DFT results

| Formula | Symmetry | System | Functional | Remark | Result | experiment |
|---|---|---|---|---|---|---|
| Rh₂ZnPtBi₈ | I4/mmm, No. 139 | - | PET-OMat-S (machine-learned potential) | - | elastic stiffness coefficient c44 12.25 GPa; Poisson's ratio from the Hill-averaged bulk and shear moduli 0.370; polycrystalline longitudinal elastic wave velocity vl 2.841 km/s; aggregate shear-wave velocity VS 1.289 km/s; Debye temperature derived from elastic moduli 144.7 K | - |
| Mg₂Pb₂S₃Se | Cmm2, No. 35 | - | GGA-PBEsol | doubtful | static dielectric constant 10.3 | - |
| SrBi2O4 | C2/m | -1% biaxial strain in the (100) plane | HSE06+D3 | - | cell parameter a 19.75 Å; lattice constant b 4.270 Å; lattice parameter c 6.204 Å; D_calc 7.271 g/cm3; mean nearest-neighbour (NN) spacing 2.119 Å; shortest Bi–neighbor distance in the first coordination shell 2.005 Å | SrBi2O4 (C2/m): a = 19.301, b = 4.356, c = 6.105 Å (X-ray powder diffraction, on the paper's own axes); unstrained SrBi2O4 (C2/m): density = 7.392 g/cm³ (from XRD lattice parameters) |
| K2Cu | P6/mmm | - | WC | - | E_f 0.56 eV atom⁻¹ | - |
| La₂Cr₃Si | P6₃/mmc, No. 194 | lattice parameters set to U₂Cr₃Si values | rev-vdW-DF2 | - | electronic density of states near the Fermi level (within about 0.4 eV) 1.170 states/eV per atom | - |
| CoIn3 | P42/mnm | +2.25% uniaxial strain along [110] | GGA-PBEsol | doubtful: the average over energy may be far from the value at the Fermi level itself, and can even change the other way | electronic density of states near the Fermi level (within about 0.4 eV) 0.442 states/eV per atom | - |
| Ba₃Sr₂ZnO₆ | C2, No. 5 | - | MACE-MPA-0+D3(BJ) (machine-learned potential) | - | bulk elastic modulus 70 GPa | - |
| V2Pd3 | I4/mmm | - | GGA-PBEsol | - | volume 13.8 A^3/atom | - |
| Co₃Pd₂ | P4/mmm, No. 123 | - | EAM (force field) | - | volume 12.8 A^3/atom | - |
| MnAgCuAl | F-43m, No. 216 | -1% biaxial strain parallel to (001) | GGA-PBEsol | - | D_calc 7.472 g/cm3; mean nearest-neighbour (NN) spacing 2.635 Å; shortest Ag–neighbor distance in the first coordination shell 2.635 Å; distance from Ag to its farthest first-shell neighbor 2.635 Å; (001) out-of-plane strain 2.022 % | - |
| Y₃AlTe₆ | R-3, No. 148 | - | HSE | - | volume 32.4 A^3/atom | - |
| BaSiSe₃ | C2/m, No. 12 | - | GLLB-SC | doubtful | hole effective mass (harmonic mean over directions) 1.201 m_0 | - |
| MnPt₅Sb | P4/mmm, No. 123 | - | r²SCAN | - | volume 16.9 A^3/atom | - |
| Cu₂InSeS₂ | Cc, No. 9 | - | GGA-PBEsol | - | electronic density of states near the Fermi level (within about 0.4 eV) 0.453 states/eV per atom | - |
| Al₃B₃Sb₄As₂ | P3m1, No. 156 | -0.8% biaxial strain parallel to (0001) | HSE | - | volume 21.3 A^3/atom | - |
| ReIr₃ | P6₃/mmc, No. 194 | - | MS1 | - | E_f -0.15 eV atom⁻¹ | - |
| Ag₉Li | Pmmm, No. 47 | - | GGA-PBEsol | - | modulus of rigidity (Hill average) 35.77 GPa; Young's modulus E in the Hill approximation 96.22 GPa; Poisson's ratio from the Hill-averaged bulk and shear moduli 0.345; polycrystalline longitudinal elastic wave velocity vl 3.914 km/s; aggregate shear-wave velocity VS 1.905 km/s; Debye temperature derived from elastic moduli 250.4 K | - |
| WMoO₆ | R3m, No. 160 | -1.5% biaxial strain in (0001), no Poisson relaxation | DFT-LDA | - | theoretical band gap 1.93 eV | - |
| C₁₈H₁₂N₄ | P-1, No. 2 | under 0.5 GPa pressure | r2SCAN+D3(BJ)-ATM | - | electron effective mass 1.20 m_0 | - |
| PbSiO3 | Pm-3m | - | WC | - | electron effective mass 0.31 m_0 | - |
| Ga₂GeN | P6₃/mmc, No. 194 | under 6 GPa pressure | r²SCAN | - | (V − V0)/V0 -4.791 % | - |
| B-Ta₂O₅ | - | - | MACE-MPA-0 (machine-learned potential) | - | E_f -3.02 eV atom⁻¹ | Ta2O5 (phase not stated): formation enthalpy = -2090 kJ/mol, or -3.09 eV/atom (298 K) |
| Pb₂CuInO₃S | P4/nmm, No. 129 | - | r²SCAN | - | theoretical min. direct gap 0.652 eV | - |
| InGaAlN3 | I212121 | - | GGA-PBEsol | doubtful: a label or description may not fit the structure that was computed | volume 12.3 A^3/atom | - |
| rock salt ScP | Fm-3m, No. 225 | - | sX-LDA | - | theoretical band gap 0.00 eV | band gap = 1.1 eV (p to d gap) |
| Al₄InGaP₄As₂ | Cm, No. 8 | - | SCAN | - | theoretical band gap 1.75 eV | - |
| YFe₂ | Fd-3m, No. 227 | - | GGA-PBEsol | - | volume 15.0 A^3/atom | - |
| In₅AlP₆ | Pm, No. 6 | +2.25% biaxial strain in (010), no Poisson relaxation | r²SCAN | - | hole effective mass (harmonic mean over directions) 0.189 m_0; E_strain 12.72 meV per atom; average in-plane stress (tensile positive) 3.519 GPa | - |
| SiGeO4 | I-4 | +5.4% shear strain between [100] and [001] | GGA-PBEsol | - | electron effective mass 0.55 m_0 | - |
| BaBe₂CdB₂O₆F₂ | P-3, No. 147 | - | GGA-PBEsol | - | theoretical min. direct gap 4.711 eV | - |
| SiSe2 | P-3m1 | - | mBEEF | - | optical transition energy (median) 5.779 eV | - |
| GdNiO2 | P4/mmm | at 4 GPa | PBEsol+DMFT | - | max. long-lived d moment (PM state) 0.704 Bohr magnetons; highest instantaneous on-site magnetic moment of the d electrons 1.075 Bohr magnetons; mass enhancement m*/m 7.968 | - |